Calculated properties

When ordered Sc0.6Al0.4N (space group C2/m, No. 12) is calculated with MACE-MPA-0 (machine-learned potential), the volume is 10.4 Å³ per atom.

When CuInSe2 (space group Pmn21) is calculated with DFT-PBE, the volume is 25.6 Å³ per atom. When CuInSe2 (I-42d) is measured, the volume is 24.26 Å³/atom (diffraction).

When wurtzite AlN (space group P63mc) is calculated with PET-OMAD-S (machine-learned potential), the volume is 10.5 Å³ per atom. Experiment gives AlN (P63mc) a volume of 10.43 Å³/atom (diffraction).

When TaHfSi2 (space group R-3m, No. 166) is calculated with DFT-PBEsol, the volume is 17.5 Å³ per atom.

We ran PBE+U on TiZrBa2O6 (space group Fm-3m, No. 225) and found that its volume is 14.2 Å³ per atom.

We ran DFT-PBEsol on PdCo (space group P-6m2, No. 187) and found that its volume is 12.8 Å³ per atom.

When B4PN3 (space group P-43m, No. 215) is calculated with DFT-PBEsol, the volume is 7.3 Å³ per atom.

We ran vdW-DF-C09 on fcc Cd and found that its volume is 20.7 Å³ per atom. Experiment gives Cd (P63/mmc) a volume of 21.59 Å³/atom (diffraction).